We ran HSE06 on Ga₂Te₃ (No. 44) and found that its calculated direct band gap is 1.161 eV. We ran HSE06 on Ba₅As₂OSe (No. 123) and found that its calculated direct band gap is 1.256 eV and its 50th-percentile optical transition energy is 4.527 eV. We ran HSEsol on CdSnP₂ chalcopyrite (+3% biaxial strain parallel to (001), zero out-of-plane strain) and found that its calculated direct band gap is 0.729 eV. Experimentally, unstrained CdSnP2 (I-42d) has a band gap of 1.16 eV (300 K, reflectance spectra). When rock-salt YN (No. 225) (under uniaxial strain of +2% in the [001] direction, other dimensions fixed) is calculated with r2SCAN, the calculated direct band gap is 0.992 eV. When unstrained YN (Fm-3m) is measured, the smallest direct gap is 1.45 eV (powder, optical absorption edge). We ran HSE06 on Mg₂SbAs₃ (No. 36) and found that its calculated direct band gap is 1.335 eV. We ran evGW0@PBEsol on rhombohedral double perovskite Ba₂BiTaO₆ (under 4 GPa) and found that its calculated direct band gap is 3.639 eV and its 50th-percentile optical transition energy is 8.323 eV. Experimentally, Ba2BiTaO6 (R-3) has a band gap of 3.2 eV (film, 40 nm, optical absorption). We ran LAK on pyrochlore Ca₂Ta₂O₇ (uniaxially strained by -0.8% along [111]) and found that its calculated direct band gap is 2.943 eV. When Bi₂SiN₂O₂ (No. 164) is calculated with vdW-DF-C09, the calculated direct band gap is 1.044 eV. We ran N12 on LuAsO₄ (No. 141) and found that its calculated direct band gap is 4.143 eV. When Pb₃O₄ (No. 55) (under 6 GPa) is calculated with HISS, the calculated direct band gap is 2.266 eV and the mh* (harmonic average over directions) is 0.346 m₀. When In3Ga2As5 (C2) (+1.2% biaxial strain in the (100) plane) is calculated with r²SCANh, the calculated direct band gap is 0.659 eV. When K₄NaLiB₂P₄ (No. 8) is calculated with evGW0@r²SCAN, the calculated direct band gap is 3.443 eV and the 50th-percentile optical transition energy is 6.334 eV. When AsSe₂ (No. 12) is calculated with evGW0@r²SCAN, the calculated direct band gap is 1.615 eV. When HgTlN₃O₆ (No. 146) is calculated with r2SCAN, the calculated direct band gap is 2.220 eV. When Ca₆MoWO₁₂ (No. 148) (under uniaxial strain of +3% in the [112̄0] direction, other dimensions fixed) is calculated with HSE06, the calculated direct band gap is 4.093 eV. We ran HSE06 on InAl₄PAs₄ (No. 160) and found that its calculated direct band gap is 1.887 eV. When SnAsO4F (C2/m) is calculated with HSE06, the calculated direct band gap is 4.266 eV. When BeTe (No. 216) (+6.75% shear deformation between [110] and [001]) is calculated with r²SCANh, the calculated direct band gap is 3.779 eV, the strain energy per atom is 17.05 meV/atom and the shearing stress is 3.585 GPa. As measured, unstrained BeTe (F-43m) has a smallest direct gap of 4.1 eV (298 K). When LiBa2O6Br (Fm-3m) is calculated with r²SCAN+D3(BJ), the calculated direct band gap is 1.113 eV. We ran HSE06 on Cd8S6TeSe (Pm) (on the lattice of Hg8S6TeSe) and found that its calculated direct band gap is 1.803 eV and its 50th-percentile optical transition energy is 6.200 eV. When wurtzite ZnSe is calculated with GLLB-SC, the calculated direct band gap is 2.240 eV. In experiments on it, the band gap is 2.8 eV (wurtzite, 300 K, direct). When C₇H₁₀O₅ (No. 4) (under 0.5 GPa) is calculated with mBJ, the calculated direct band gap is 6.558 eV. When MgSnP₂O₈ (No. 12) ((010) biaxial strain, ε = -0.5%) is calculated with B3PW91, the calculated direct band gap is 5.242 eV. When RbLiSiF6 (P312) is calculated with GW (G₀W₀@PBEsol), the calculated direct band gap is 11.46 eV.